First-principles data

As measured, MnGa2Se4 (I-4) has a volume of 24.76 Å³/atom (diffraction). r2SCAN+rVV10 gives defect chalcopyrite MnGa2Se4 a V/N of 25 A^3/atom.
DFT-r2SCAN gives CoRh(BO3)2 (#148) a V/N of 8 A^3/atom.
DFT-r2SCAN predicts that LiSr2AgH6 (#123) has a V/N of 12 A^3/atom.
DFT-r2SCAN gives Sr6Si2NH (#83) a V/N of 27 A^3/atom.
r2SCAN+rVV10 gives K4PtTe2 (#166) a V/N of 38 A^3/atom.
DFT-r2SCAN predicts that ScFeIr6 (#225) has a V/N of 14 A^3/atom.
DFT-r2SCAN predicts that BaPdAl2 (#63) has a V/N of 25 A^3/atom.
r2SCAN+rVV10 gives Zr2InN MAX phase a V/N of 17 A^3/atom.
DFT-r2SCAN gives ScTaO3F2 (P21/c) (no spin) a V/N of 13 A^3/atom.
r2SCAN+rVV10 gives K2Ga2Sb2O7 (#147) a V/N of 18 A^3/atom.
r2SCAN+rVV10 predicts that Li3PO2S2 (#4) has a V/N of 14 A^3/atom.
Experimentally, YNiSn (Pnma) has a volume of 20.23 Å³/atom (diffraction). DFT-r2SCAN predicts that YNiSn (P-62m) has a V/N of 20 A^3/atom.